Simulation summary

GGA-PBE gives NdNaS2 (11-20) (R-3m, #166) (d_slab = 4.1 Å) an electron affinity (EA) of 3.88 eV.
HSE06 gives ordered Cd0.5Hg0.5Se (P3m1, #156) a theoretical largest energy gap near the Fermi level of 0.584 eV and a theoretical energy gap between occupied and unoccupied states of 0.584 eV.
r²SCAN gives O substituting for N (site 1 of 2) in TaNbN (P31m) (1 in 9) a N(E) within ~0.4 eV of EF of 0.425 states/eV per atom.
LDA predicts that Mo2P2O (0001) (R-3m, #166) (d_slab = 18.6 Å) has a vacuum work function of 5.02 eV.
rev-vdW-DF2 gives a bismuth-for-tin substitution in WSnTe4 (P-6m2, #187) (1 out of 4) a N(E) within ~0.4 eV of EF of 0.403 states/eV per atom.
LDA predicts that Ge2SbGaTe5 (P3m1, #156) has a N(E) within ~0.4 eV of EF of 0.351 states/eV per atom.
Experimentally, Zn2NCl (Pna21) has a band gap of 3.21 eV. PBE+D3(BJ) predicts that Zn2NCl (R3m, #160) (remark: doubtful: the gap is so narrow that the bands may be crossed or inverted) has a theoretical smallest valence-to-conduction band gap at the same k-point of 0.040 eV.
GGA-PBE predicts that Ag substituting for Rh in AlRhCo2 (Pmmm) (25% Ag) has a N(E) within ~0.4 eV of EF of 1.284 states/eV per atom, a spin polarization ratio near the Fermi energy of -45.43 %, a total spin moment ms of the cell of 10.19 μ_B and a maximum atom-resolved spin moment of 1.141 μ_B.
GGA-PBEsol gives LuInAl2O6 (R3) a relative permittivity εr (electronic contribution, averaged over directions) of 4.116, a zero-frequency electronic refractive index (directional average) of 2.029 and a birefringence (ne − no) of -0.059.
LDA gives ordered Zr0.5Ti0.5N (110) (P4/mmm, #123) (d_slab = 6.6 Å) a vacuum work function of 2.89 eV.
GGA-PBEsol gives ordered Sr0.25Ca0.75O (R-3m, #166) an effective mass of electrons of 0.54 m_e.
PET-OMat-S (machine-learned potential) gives CrTiHfN3 (I4mm) (remark: without LO-TO splitting) a highest phonon wavenumber at q = 0 (without LO–TO splitting) of 631 1/cm.